Computed values

rhombohedral Al4C3 (R-3m) by r²SCAN (remark: without LO-TO splitting) -> ω_max(Γ) 886 cm^-1 [experiment: highest zone-centre phonon = 864.4 cm⁻¹ (powder, Raman)]
BaAu (R-3m) by r²SCAN (remark: without LO-TO splitting) -> ω_max(Γ) 106 cm^-1
TaNbGe (Fmmm), uniaxial strain ε = -2% along [001] by SevenNet-0 (machine-learned potential) (remark: without LO-TO splitting) -> ω_max(Γ) 254 cm^-1
Sc2AuZnSi2 (P-6m2) by GGA-PBEsol (remark: without LO-TO splitting) -> ω_max(Γ) 354 cm^-1
TiGeO4 (I-4m2) by GGA-PBEsol (remark: without LO-TO splitting) -> ω_max(Γ) 743 cm^-1
InAl2N3 (I-4m2), uniaxial strain ε = +1.5% along [110] by r²SCAN (remark: without LO-TO splitting) -> ω_max(Γ) 731 cm^-1
HfRu2B2 (I4/mmm), external pressure of 8 GPa by PET-MAD-S 1.6 (machine-learned potential) (remark: without LO-TO splitting) -> ω_max(Γ) 534 cm^-1
Ca2Zn2GeSn (P-6m2), in the unit cell of Sr2Zn2GeSn by GGA-PBEsol (remark: without LO-TO splitting) -> ω_max(Γ) 215 cm^-1
MgPtPd2 (P4/mmm), +2% biaxial strain parallel to (001), zero out-of-plane strain by vdW-DF-cx (remark: without LO-TO splitting) -> ω_max(Γ) 265 cm^-1
CuGa3As2Se2 (P-4m2), at 1.5 GPa by r²SCAN (remark: without LO-TO splitting) -> ω_max(Γ) 283 cm^-1
SrAuSi (P-6m2) by rev-vdW-DF2 (remark: without LO-TO splitting) -> ω_max(Γ) 283 cm^-1
MoSi3C4 (P3m1) by MACE-MPA-0 (machine-learned potential) (remark: without LO-TO splitting) -> ω_max(Γ) 809 cm^-1